First-principles data

Crystal & Symmetry & experiment & Method & Remark & Mean atomic volume [Å³/atom] \\
\hline
Ti$_6$Rh$_8$NiPd & #139 & - & PBEsol & - & 14 \\
CdMg2ZnS4 & C2 & - & PET-OMAD-S (machine-learned potential) & - & 22 \\
Zn$_2$Cd$_2$STe$_3$ & #35 & - & HSE06 & - & 29 \\
Pb$_2$SnSSe$_2$ & #44 & - & PBEsol & - & 27 \\
Ru2Ni3Cu2 & R-3m & - & MACE-MPA-0 (machine-learned potential) & - & 12 \\
RuIr & #164 & - & PBEsol & - & 14 \\
ordered Cs$_{0.375}$Na$_{0.625}$Te & #8 & - & PBEsol & doubtful: the cells may differ in a second way, such as a distortion that only some of them made, so their differences needn't come from the stated change & 37 \\
Nb$_3$Mo$_3$Si$_2$ & #155 & - & PBEsol & - & 15 \\
Sc$_4$FeCu$_3$ & #47 & - & r2SCAN & - & 16 \\
Ti3Co & C2/m & - & EAM (force field) & - & 16 \\
PbN3Br & Pnma & - & HSE06 & - & 20 \\
WRu$_3$ & #139 & - & MACE-MPA-0 (machine-learned potential) & - & 14 \\
Rh$_3$In$_4$ & #166 & - & PBEsol & - & 18 \\
Ta3V3Rh2 & R32 & - & MACE-MPA-0 (machine-learned potential) & - & 15 \\
LaBiO$_2$IBr & #44 & - & HSE06+D3 & - & 24 \\
PtCo$_3$ & #69 & - & MACE-MPA-0 (machine-learned potential) & - & 12 \\
La$_4$YIn$_5$ & #123 & - & PET-OMat-S (machine-learned potential) & - & 30 \\
KLaHf$_2$O$_6$ & #12 & - & MACE-MPA-0+D3(BJ) (machine-learned potential) & - & 19 \\
Ag$_3$PS$_3$ & #161 & - & r2SCAN & - & 21 \\
Sc$_6$RuTe$_2$ & #189 & - & PET-OMAD-S (machine-learned potential) & - & 21 \\
Ti3RhZn2 & P4mm & - & PBEsol & - & 15 \\
Lu$_4$Te$_3$S$_3$O & #5 & - & PBEsol & - & 24 \\
CaSb & #194 & - & r²SCAN+SOC & - & 33 \\
AgCuTl$_2$Cl$_6$ & #139 & - & SevenNet-0 (machine-learned potential) & - & 26 \\
Co$_2$Ni$_2$Ru$_3$ & #8 & - & PBEsol & - & 12 \\
CsRb3Pb4Br12 & Im-3m & - & PBEsol & - & 40 \\
Pd$_3$Se$_4$ & #12 & - & r2SCAN & - & 20 \\
Mg$_2$Zn$_3$S$_3$O$_2$ & #1 & - & r2SCAN & - & 16 \\
Cu$_2$Co$_8$Ni & #12 & - & EAM (force field) & - & 11 \\
HfZrSeTe$_3$ & #1 & - & rVV10 & - & 30 \\
TeO$_3$ & #12 & TeO3 (R-3c): volume 11.27 Å³/atom (diffraction) & rVV10 & - & 14 \\
Pb$_2$PdCl$_6$ & #14 & - & PBEsol & doubtful: it relaxed to a cell whose proportions differ from the given one's by over 8% & 25 \\